crystal; symmetry; case; experiment; functional; result
C6H8O2; C2/c; under 2 GPa; -; HSE06+D3(BJ); calculated band gap 3.34 eV
GeNbF6; Fm-3m; -; -; r2SCAN; volume 18.7 Å³ per atom
Na2CuBi3ZrS8; C2/m; -; -; r2SCAN; volume 23.3 Å³ per atom
As4 Ge1 Mg1 Si1 Zn1; I-4; ε_[110] = -1.2%, uniaxial; -; HSE06; volume 23.0 Å³ per atom
alpha-Fe; -; (110) in-plane biaxial strain of +3%, no out-of-plane cell relaxation; unstrained Fe (Im-3m): ordered moment 2.2 μB (for Fe, neutron scattering); LDA (VWN); "density of states within about 0.2 eV of the Fermi level 1.000 states/eV per atom; mean Fermi velocity 3.930 10⁵ m/s; spin polarisation near the Fermi level 43.47 %; largest spin moment on one atom 2.181 μB"
Mg1 Se2 Te3 Zn4; R3m; ε_[11-20] = +1%, uniaxial; -; r2SCAN; mean electron effective mass 0.14 electron masses
Mn1 Pt2 Zn1; R-3m; -; -; SOGGA11; "density of states within about 0.4 eV of the Fermi level 0.498 states/eV per atom; largest spin moment on one atom 3.729 μB"
Li1 Lu1 O2; I4_1/amd; -0.75% (110) biaxial strain; -; r2SCAN; "hole mass (harmonic mean over directions) 0.931 m_e; energy relative to the unstrained cell 1.145 meV/atom; mean in-plane stress, positive in tension -1.622 GPa"